DFT results

According to DFT (PBEsol), Ta substituting for Re in Li2IrReO6 in R3 (1 in 4) has a cell parameter a of 5.070 angstrom, a c lattice constant of 13.39 angstrom, a mean dopant-site bond length (CN = 6) of 1.969 angstrom and a ΔV_atom/V_atom of 0.933 %.
At the DFT (r2SCAN) level, a Zn(In) center (site 2 of 2) in In₂Ga₂AsSb₃ in R3m, #160 (1/8 substitution) shows a cell parameter a of 4.366 angstrom, a c lattice constant of 43.44 angstrom, a mean dopant-site bond length (CN = 4) of 2.613 angstrom and a ΔV_atom/V_atom of -1.968 %.
According to DFT (r2SCAN), I substituting for S (next to 2 Mo and 1 Re) in MoReS2Te2 in Imm2 (1 in 8) has a cell parameter a of 7.132 angstrom, a cell length b of 7.391 angstrom, a c lattice constant of 10.29 angstrom, a mean dopant-site bond length (CN = 3) of 2.632 angstrom and a ΔV_atom/V_atom of 1.790 %.
At the DFT (PBE) level, indium gallium aluminum antimonide (InGaAl₂Sb₄) in P4̄m2, #115 shows a cell parameter a of 4.475 angstrom and a c lattice constant of 12.64 angstrom.
According to DFT (PBEsol), a (0001) film of Pb (about 12 Å thick) has a cell parameter a of 3.439 angstrom, an average nearest-neighbor distance of 3.385 angstrom and a thickness between the outermost atoms of 8.542 angstrom.
At the DFT (PBE) level, a Sr(Y) center in lanthanum yttrium aluminum oxide (LaYAl₂O₆) in R32, #155 (1/4 substitution) shows a cell parameter a of 5.376 angstrom, a c lattice constant of 13.03 angstrom, a mean dopant-site bond length (CN = 3) of 2.483 angstrom and a ΔV_atom/V_atom of 0.746 %.
According to DFT (PBEsol), Ge₂Si in P3m1, #156 has a cell parameter a of 3.961 angstrom and a c lattice constant of 19.37 angstrom.
According to DFT (PBEsol), TiNiGeSi in Pmn2₁, #31 has a cell parameter a of 3.814 angstrom, a cell length b of 5.622 angstrom, a c lattice constant of 5.035 angstrom, a ρ of 6.376 g/cm3, an average nearest-neighbor distance of 2.420 angstrom and a minimum distance between any two atoms of 2.352 angstrom.
According to DFT (PBEsol), D019 Fe₃Ge has a cell parameter a of 5.077 angstrom, a c lattice constant of 4.160 angstrom, a ρ of 8.589 g/cm3, an average nearest-neighbor distance of 2.493 angstrom and a minimum distance between any two atoms of 2.478 angstrom. In the lab, it shows a = 5.174, c = 4.222 Å (DO19 (Ni3Sn type), powder, X-ray diffraction).
According to DFT (PBEsol), a Pt(Pd) center in cesium palladium iodide (Cs₂PdI₆) in Fm3̄m, #225 (1/4 substitution) has a cell parameter a of 11.20 angstrom, a mean dopant-site bond length (CN = 6) of 2.676 angstrom and a ΔV_atom/V_atom of 1.289 %.
At the DFT (PBE) level, a Cu(Si) center (next to 3 Co, 6 Si and 1 Ti) in titanium cobalt nickel silicide (TiCoNiSi₆) in P3m1, #156 (1/24 substitution) shows a cell parameter a of 3.687 angstrom, a c lattice constant of 10.92 angstrom, a mean dopant-site bond length (CN = 10) of 2.602 angstrom and a ΔV_atom/V_atom of 0.212 %.
According to DFT (PBE), a Se(Sb) center in Al₂AsSb in R3m, #160 (1/7 substitution) has a cell parameter a of 4.209 angstrom, a c lattice constant of 20.70 angstrom, a mean dopant-site bond length (CN = 4) of 2.585 angstrom and a ΔV_atom/V_atom of -1.349 %.
At the DFT (PBE) level, As substituting for O in tetragonal LaOCl in P4/nmm (1 in 8) shows a cell parameter a of 4.317 angstrom, a c lattice constant of 6.855 angstrom, a mean dopant-site bond length (CN = 4) of 2.740 angstrom and a ΔV_atom/V_atom of 7.250 %.
According to DFT (PBEsol), NbSnS2 in P63/mmc has a cell parameter a of 3.297 angstrom and a c lattice constant of 17.32 angstrom. When NbSnS2 (P63/mmc) is measured, a = 3.324, c = 17.37 Å (diffraction).
According to DFT (PBE), Sc substituting for Nb in Nb2WMo in P2/m (25% Sc) has a cell parameter a of 2.836 angstrom, a cell length b of 4.547 angstrom, a c lattice constant of 5.382 angstrom, a mean dopant-site bond length (CN = 8) of 2.836 angstrom and a ΔV_atom/V_atom of 1.679 %.
At the DFT (PBEsol) level, gallium aluminum oxide (GaAlO₃) in R3c, #161 shows a cell parameter a of 4.893 angstrom, a c lattice constant of 13.21 angstrom, a ρ of 5.264 g/cm3, an average nearest-neighbor distance of 1.886 angstrom and a minimum distance between any two atoms of 1.878 angstrom.